Computed values

| crystal | symmetry | case | method | result | measured |
|---|---|---|---|---|---|
| orthorhombic CuPS | Pnma | - | DFT (r2SCAN) | D_calc 4.05 g/cc; energy above the lowest-energy combination of other phases 3 meV/atom; atomization energy per atom 3.71 eV atom⁻¹ | - |
| orthorhombic CuPt2AuS3 | Imma | - | r2SCAN+rVV10 | D_calc 8.71 g/cc; atomization energy per atom 4.48 eV atom⁻¹ | - |
| tetragonal Cs3Sr2Cl7 | I4/mmm | - | hybrid DFT (HSE06) | calculated Eg 6.23 eV | - |
| tetragonal InSn2Br5 | I4/mcm | - | r2SCAN+rVV10 | volume 30.4 A^3/atom | - |
| hexagonal Nb | P6/mmm | - | DFT (PBE) | volume 18.7 A^3/atom | Nb (Im-3m): volume = 18.07 Å³/atom (diffraction) |
| hexagonal GdPd2Al3 | P6/mmm | - | DFT (r2SCAN) | magnetic moment 0.00 μB per atom | - |
| NiV2O6 | P-1 | - | r2SCAN+U | magnetic moment 0.00 μB per atom | - |
| orthorhombic LiHS·H2O | Pmn21 | - | optB86b-vdW | D_calc 1.30 g/cc; energy above the lowest-energy combination of other phases 23 meV/atom | - |
| orthorhombic BiRhSe2S | Pnma | - | hybrid DFT (HSE06) | calculated minimum direct band gap 1.59 eV | - |
| zinc-blende HgSe | - | - | DFT (r2SCAN) | volume 29.6 A^3/atom | volume = 27.98 Å³/atom (diffraction) |
| tetragonal HgTi2OTe2 | P4/mmm | double counting: fixed, kelvin: 600 | PBEsol+DMFT at 600 K with a fixed double counting, paramagnetic | Eg (DMFT, paramagnetic) 0.0 eV; correlation-induced mass enhancement calculated with DMFT 1.5; linear specific-heat coefficient γ (DMFT, per f.u.) 12.7 mJ/(mol K²); largest PM-state long-lived site magnetic moment along one axis calculated with DMFT 0.3 μ_B; largest DMFT instantaneous on-site magnetic moment (z component) 1.53 μ_B | - |
| tetragonal AgAlSi2S6 | I-42d | - | DFT (PBE) | magnetic moment 0.00 μB per atom | - |